Calculated properties

Q: What does HSE06 give for HP-Bi₂O₃ (+1.6% equibiaxial strain in (0001))?
A: The V/N is 17 Å³/atom.
In experiments on unstrained Bi2O3 (P-421c), the volume is 16.91 Å³/atom (diffraction).

Task: estimate the r²SCAN result for Zr₂PdAu₃ intermetallic (P4mm).
Answer: lowest q = 0 optical phonon frequency ν_opt (minus sign if imaginary) 63.07 cm⁻¹

Q: What does TM give for Ga2AlNP2 (P3m1) (+1% biaxial strain in the (0001) plane) (remark: doubtful: the cell isn't fully relaxed)?
A: The V/N is 17 Å³/atom.

Task: estimate the AM05 result for Sr₂SiO₄ (P2₁/m).
Answer: formation energy from the elements -3.1 eV atom⁻¹
Measurements on Sr2SiO4 (phase not stated) find a formation enthalpy of -2304.5 kJ/mol, or -3.4121 eV/atom (298 K).